compound & space group & system & experiment & method & remark & result \\
\hline
InLiO & P4/mmm, #123 & (110) face, thickness t = 10.7 Å & - & PBE & - & vacuum work function 4.0 eV \\
ordered ZrSTe0.5Se0.5 & - & 2D sheet & - & PBE & doubtful: the gap is so narrow that the bands may be crossed or inverted & calculated bandgap energy 0.0 eV \\
MoTe4Br & P-1, #2 & 2D sheet, 1 monolayer & - & vdW-DF-cx & - & ionization potential 5.2 eV \\
ordered W0.5Mo0.5SSe & Pm, #6 & - & - & GFN1-xTB (tight binding) & doubtful: it relaxed to a cell whose proportions differ from the given one's by over 8% & Hill-averaged shear modulus G_H 31.74 GPa; Young's modulus (Voigt–Reuss–Hill average) 79.55 GPa; VRH Poisson's ratio 0.253 \\
Al2O3 & - & thin (0001)-oriented layer, around 9 angstroms thick, outermost aluminum swapped out for indium & - & PBEsol & - & average nearest-neighbor distance 1.837 Å; thickness between the outermost atoms 7.457 Å; substituent–host nearest-neighbor distance in the film 1.953 Å \\
O3-type NaCrS2 & R-3m, #166 & (11-20) face, thickness t = 3.5 Å & - & PBE & - & calculated bandgap energy 0.0 eV \\
In & Im-3m & (111) surface, 6.6 Å film & In (I4/mmm): mean surface energy = 0.674 J/m² (high temperature, near melting point) & r2SCAN+SOC & - & γ_surf 0.4 J/m^2 \\
ordered Mg0.5Cd0.5Se & R-3m, #166 & (11-20) face, thickness t = 5.9 Å & - & PBEsol & - & γ_surf 0.8 J/m^2 \\
ordered Ga0.25Al0.75N & P-43m, #215 & neutral antisite Ga on the Al sublattice, 32-atom supercell, referenced to the pure elements & - & PBEsol+D3(BJ) & doubtful: it includes the strain energy of another functional's geometry & E_f 1.8 eV \\
cristobalite-type BPO4 & I-4 & neutral B vacancy, 30-atom cell & - & SCAN & - & net spin magnetic moment per cell 3 Bohr magnetons; max. atomic spin moment m_s 0.539 Bohr magnetons \\
Na2CdSnS4 & I-42m, #121 & (001) face, thickness t = 16.4 Å & - & HSE06@PBE & - & calculated lowest direct bandgap 1.513 eV \\
NaSmS2 & R-3m, #166 & - & - & LDA & - & DOS within ~0.2 eV of E_F 2.269 states/eV per atom; ⟨v_F⟩ 0.626 10⁵ m/s; spin polarisation in the vicinity of the Fermi level 100 %; max. atomic spin moment m_s 5.157 Bohr magnetons \\
SnGeO4 & Cmmm & - & - & PBEsol & - & lattice parameter a 6.451 Å; length of lattice vector b 6.560 Å; unit-cell parameter c 3.056 Å; volumetric mass density 6.557 g/cc; average nearest-neighbor distance 1.929 Å; Sn–neighbour distance averaged over the 6 closest atoms 2.048 Å \\
ordered Hf0.5Ti0.5O2 & I-4m2, #119 & - & - & PBE & - & lattice parameter a 3.919 Å; unit-cell parameter c 10.16 Å \\
Mo3ReS7Te & P3m1, #156 & neutral S vacancy defect (site 5 of 7), supercell of 36 atoms & - & r2SCAN+D3(BJ) & - & average outward breathing displacement of the defect's nearest neighbours -0.023 Å; maximum host-atom displacement Δr_max 0.121 Å \\
RuCuAl4 & I422, #97 & - & - & PET-OMat-S (machine-learned potential) & - & mean atomic volume 16 Å3/atom \\
AuLiTe4 & P2/c, #13 & (010) face, thickness t = 4.4 Å & - & PBE+D3(BJ) & - & electron affinity (EA) 4.1 eV \\
ordered W0.5Mo0.5Se1.5Te0.5 & P3m1, #156 & - & - & HSE06 & - & calculated widest band gap in the vicinity of the Fermi level 1.123 eV; calculated HOMO-LUMO gap 1.123 eV \\
TaS2 & R-3m, #166 & 2D sheet, number of layers: 3 & TaS2 (P63/mmc): work function = 5.6 eV & PBE+D3(BJ) & - & vacuum work function 5.1 eV \\
PtPdF8 & C2, #5 & - & - & PBE & - & lattice parameter a 9.490 Å; length of lattice vector b 6.041 Å; unit-cell parameter c 6.712 Å; volumetric mass density 5.517 g/cc; average nearest-neighbor distance 1.928 Å; conventional unit-cell parameter β 134.8 degrees \\
In8O11N & P1, #1 & large pair separation & - & LDA & - & net spin magnetic moment per cell 2 Bohr magnetons; max. atomic spin moment m_s 0.549 Bohr magnetons \\
Ba7Ga4As9 & Pmmn & Rb substituting for Ba (10-fold site), 1 in 14 & - & PBEsol & - & DOS within ~0.4 eV of E_F 0.156 states/eV per atom \\
ordered Sn0.25Si0.25Ge0.5O2 & P-1, #2 & - & - & TPSS & - & m_e* 0.23 mₑ \\
HfNbSiGeO8 & I-4m2 & - & - & LAK & - & DOS within ~0.4 eV of E_F 0.231 states/eV per atom \\
Sn3PbTe4 & Pm-3m, #221 & neutral Te vacancy defect (next to 2 Pb and 4 Sn), supercell of 32 atoms & - & r2SCAN & - & calculated HOMO-LUMO gap 0.000 eV \\
ordered LiTa0.5Nb0.5O3 & R-3, #148 & W dopant on a Nb site, sublattice concentration 1/4 & - & PBEsol & doubtful & net spin magnetic moment per cell 0.005 Bohr magnetons; max. atomic spin moment m_s 0.001 Bohr magnetons \\
Si2N2O & Cmc21, #36 & (110) face, thickness t = 18.9 Å & - & PBE+D2 & - & ionization potential 6.7 eV \\
HfMoN2 & P-6m2 & - & - & PBEsol & - & mean atomic volume 11 Å3/atom \\
Ge3C & P63mc & (10-10) surface, 9.3 Å film & - & PBEsol & - & DOS within ~0.2 eV of E_F 0.312 states/eV per atom \\
Cd2PI & P3m1, #156 & - & - & PBEsol & - & lattice parameter a 4.349 Å; unit-cell parameter c 7.562 Å; volumetric mass density 5.130 g/cc; average nearest-neighbor distance 2.593 Å; closest atom–atom distance 2.442 Å \\
GaAlNP & P3m1, #156 & (11-20) face, thickness t = 5.3 Å & - & PBE & - & ionization potential 5.5 eV \\
NbW3Se8 & Pmm2, #25 & neutral antisite Nb on the W sublattice (site 1 of 3), supercell of 24 atoms & - & PBEsol & - & DOS within ~0.4 eV of E_F 0.353 states/eV per atom \\